Simulation summary

## Ga$_2$Mn$_3$VC$_2$ (P3m1, No. 156)
PBEsol results
computed band gap: 0.0 eV

## MoSSe (Pnma, No. 62), on the lattice of ZrSSe
HSE06 results
computed band gap: 0.0 eV
experiment: MoSSe (P3m1): optical gap 1.68 eV (film, 1 layer, photoluminescence)

## TaCdN$_2$ (I4$_1$/amd, No. 141)
TM results
computed band gap: 0.0 eV

## ordered BeTe$_{0.75}$S$_{0.25}$ (Pm, No. 6)
HSE06+D3 results
computed band gap: 2.3 eV

## SnFe$_2$Hf (Fm-3m, No. 225)
HSE06 results
computed band gap: 1.6 eV

## PtTa$_5$ (Cmmm, No. 65), on the lattice of V5Pt
HSE06 results
computed band gap: 0.0 eV

## InAu$_2$Y$_2$ (Cmmm, No. 65)
r2SCAN+SOC results
computed band gap: 0.0 eV

## SnPtO (P3m1, No. 156)
HSE06 results
computed band gap: 0.0 eV

## barium hexafluoroplumbate (R-3m, No. 166)
HSE06 results
computed band gap: 5.4 eV

## zinc sulphide (I4/m, No. 87)
HSE06 results
computed band gap: 3.4 eV
experiment: ZnS (sphalerite, F-43m): band gap 3.7 eV (0 K)

## ZnAg$_2$Cl$_4$ (I-4, No. 82)
HISS+SOC results
computed band gap: 4.5 eV

## ZnBeSe$_2$ (Pmn2$_1$, No. 31)
HSE06 results
computed band gap: 3.4 eV

## GeSiCSn (Cc, No. 9), at 5 GPa
HISS results
computed band gap: 0.7 eV

## Zn$_2$HfSb (I-4m2, No. 119)
PBEsol results
computed band gap: 0.0 eV

## Sc2GeSe (R-3m), +1.12% shear strain between [0001] and [1-100]
WC results
computed band gap: 0.0 eV

## BiYb$_2$Te (R-3m, No. 166)
HSE06 results
computed band gap: 0.0 eV

## Sb$_2$SnSe$_5$ (P1, No. 1), -2.4% biaxial strain in the (001) plane
evGW@r2SCAN results
computed band gap: 2.5 eV

## AgRbPo (P4/nmm, No. 129)
HSE06 results
computed band gap: 0.8 eV

## full-Heusler AlFe$_2$Ta, +1.6% biaxial strain in the (110) plane
HSE12s results
computed band gap: 1.6 eV

## WRuAl (P3112), on the lattice of WCuAl
HSE06 results
computed band gap: 0.0 eV

## Pt2CdGa (P4/mmm)
TM results
computed band gap: 0.0 eV

## SnPbGe4S2Te4 (Cm), +3% biaxial strain in the (001) plane
HSE06 results
computed band gap: 0.6 eV

## GaSc$_3$Ca$_2$Te$_8$ (Pm, No. 6)
HLE17 results
computed band gap: 1.0 eV

## TiRbFrCl$_6$ (F-43m, No. 216)
HSE06 results
computed band gap: 3.7 eV